## ZrGeN2 (space group R-3m, No. 166)
revPBE results
lowest optical phonon frequency at Γ (imaginary shown as negative): -151.3 1/cm

## alpha-quartz SiO2 (space group P3_121, No. 152), -1% biaxial strain parallel to (0001)
BKS (force field) results
lowest optical phonon frequency at Γ (imaginary shown as negative): 174.5 1/cm

## alpha-quartz GeO2 (space group P3221), +1.2% biaxial strain in the (0001) plane
DFT-PBE results
lowest optical phonon frequency at Γ (imaginary shown as negative): 106.2 1/cm
mean high-frequency relative permittivity: 3.096
static refractive index n(0) averaged over directions: 1.759
birefringence n∥ − n⊥ relative to the optic axis: 0.023
observed: unstrained GeO2 (P42/mnm): electronic permittivity 4.1 (in the basal plane); unstrained GeO2 (hexagonal, P3121): refractive index 1.71, size of the birefringence 0.04

## TiN, +3% biaxial strain parallel to (110)
GFN1-xTB (tight binding) results
lowest optical phonon frequency at Γ (imaginary shown as negative): 215.2 1/cm

## ZrAl2 (space group Fd-3m, No. 227)
PET-MAD-S 1.6 (machine-learned potential) results
lowest optical phonon frequency at Γ (imaginary shown as negative): 174.8 1/cm

## Sb2SSeTe, free-standing 2D crystal, ε_biax = +1.5% in plane
DFT-PBE results
lowest optical phonon frequency at Γ (imaginary shown as negative): 35.08 1/cm

## PtAgSn2 (space group P-3m1, No. 164), in the unit cell of PtCuSn2
PET-OMat-S (machine-learned potential) results
lowest optical phonon frequency at Γ (imaginary shown as negative): 84.18 1/cm

## SrMg4Hf (space group P-6m2, No. 187)
SevenNet-l3i5 (machine-learned potential) results
lowest optical phonon frequency at Γ (imaginary shown as negative): 50.76 1/cm

## 3C-SiC (space group F-43m, No. 216), +4.5% biaxial strain parallel to (001)
DFT-PBEsol results
lowest optical phonon frequency at Γ (imaginary shown as negative): 728.5 1/cm
mean high-frequency relative permittivity: 7.325
static refractive index n(0) averaged over directions: 2.706
birefringence n∥ − n⊥ relative to the optic axis: -0.059
observed: unstrained SiC (3C, F-43m): electronic permittivity 6.52; unstrained SiC (cubic, F-43m): refractive index 2.6264 (at 691 nm, 300 K, high purity, defect free); unstrained SiC (moissanite, P63mc): size of the birefringence 0.043 (synthetic)

## GaAl3Sb2As2 (space group Pm, No. 6), +2% [010] uniaxial strain, lateral dimensions fixed
DFT-PBEsol results
lowest optical phonon frequency at Γ (imaginary shown as negative): 49.84 1/cm

## ordered InP0.25As0.75 (space group Pmm2, No. 25)
DFT-PBE results
lowest optical phonon frequency at Γ (imaginary shown as negative): 47.30 1/cm

## SrSn2As2 (space group R-3m)
DFT-r2SCAN results
lowest optical phonon frequency at Γ (imaginary shown as negative): 59.94 1/cm

## Zr5C2P3 (space group R-3m, No. 166)
MACE-MPA-0 (machine-learned potential) results
lowest optical phonon frequency at Γ (imaginary shown as negative): 88.78 1/cm

## ZrZnSi (space group P-62m)
MACE-MPA-0 (machine-learned potential) results
lowest optical phonon frequency at Γ (imaginary shown as negative): 101.5 1/cm

## RbMg2AsS (space group I-4m2, No. 119)
PBE+D3(BJ)+U results
lowest optical phonon frequency at Γ (imaginary shown as negative): 48.31 1/cm

## Nb3VC2 (space group P3m1, No. 156), shear strain of +2.4% between the [0001] and [11-20] directions
DFT-PBE results
lowest optical phonon frequency at Γ (imaginary shown as negative): 42.03 1/cm